## orthorhombic LaGaO3 (space group Pnma)
G0W0 from r2SCAN results
minimum direct gap from r²SCAN-based G₀W₀: 5.92 eV
difference between the direct and fundamental band gaps (G0W0 from r2SCAN): 0.12 eV
experiment: band gap = 4.4 eV

## SnIrSe (space group Pbca)
DFT (r2SCAN) results
mass density: 10.75 g/cc
formation energy with respect to competing phases: 45 meV/atom
cohesive energy (E_coh): 4.73 eV/atom

## BaZn2P2 (space group Pnma), gap: HSE06, wavelength: 589, thickness: 500
r2SCAN with independent particles and HSE06's gap results
polarization-dependent absorption edge shift: 0.17 eV
optical absorption coefficient α at 589 nm: 3.72 per μm
theoretical maximum solar cell efficiency for a film 500 nm thick: 13.9 %
independent-particle electronic dielectric constant: 10.49

## TmCuAl (space group P-62m)
DFT (r2SCAN) results
minimum site-exchange energy of two unlike atoms: 0.82 eV